When alpha-cristobalite GeO2 [P41212] (+0.75% uniaxial strain along [100]) is calculated with HSE06, the V/N is 16 Å³ per atom. When unstrained GeO2 (P42/mnm) is measured, the volume is 9.26 Å³/atom (diffraction). We ran r2SCAN on YSc2InN [No. 123] (uniaxial strain ε = +1.5% along [110]) and found that its D(E) averaged from about 0.2 eV below to about 0.2 eV above EF is 0.477 states/eV per atom, its strain energy is 2.870 meV per atom and its uniaxial normal stress (compression negative) is 3.140 GPa. We ran HSE06 on Ba2Sc2O5 [No. 123] (under 3 GPa pressure) and found that its relative volume change is -2.463 %. We ran rev-vdW-DF2+SOC on Ba2ScRuO6 [No. 166] (with the lattice vectors of Ba2LaRuO6) and found that its maximum local spin moment is 1.838 Bohr magnetons and its largest orbital moment magnitude on any atom is 0.034 Bohr magnetons. As measured, unstrained Ba2ScRuO6 (Fm-3m) has an ordered moment of 2.04 μB (for Ru, 3 K, neutron powder diffraction). When NaAlH4 [No. 63] is calculated with PBEsol, the VRH shear modulus G is 7.13 GPa, the E_VRH is 18.45 GPa, the ν (Hill average) is 0.293, the vL (polycrystal) is 4.567 km/s and the S-wave velocity of the polycrystalline material is 2.470 km/s. When CdZnGe2Bi4 [I-4] (-1.5% biaxial strain in the (001) plane) is calculated with PBEsol (remark: without LO-TO splitting), the ω_max(Γ) is 188 cm-1. When delafossite PdCoO2 (uniaxial strain ε = +1% along [0001]) is calculated with WC, the D(E) averaged from about 0.2 eV below to about 0.2 eV above EF is 0.188 states/eV per atom and the ⟨vF⟩ is 4.639 10⁵ m/s. We ran LAK on LuSc2AlN4 [R3m] (remark: doubtful: it includes the strain energy of another functional's geometry) and found that its formation energy is -1.8 eV/atom. We ran CAM-B3LYP on BaBeGeO4 [Cm] and found that its computed energy band gap is 8.9 eV. When AuTeH [No. 2] is calculated with HSE06+D3(BJ), the lowest Γ-point phonon frequency excluding acoustic modes (imaginary reported as negative) is 41.87 cm-1. When Cu2P [No. 225] is calculated with optB86b-vdW, the V/N is 14 Å³ per atom. When Ba2MnTeO6 [No. 225] is calculated with PBEsol (remark: not the ground state), the lowest Γ-point phonon frequency excluding acoustic modes (imaginary reported as negative) is 102.1 cm-1.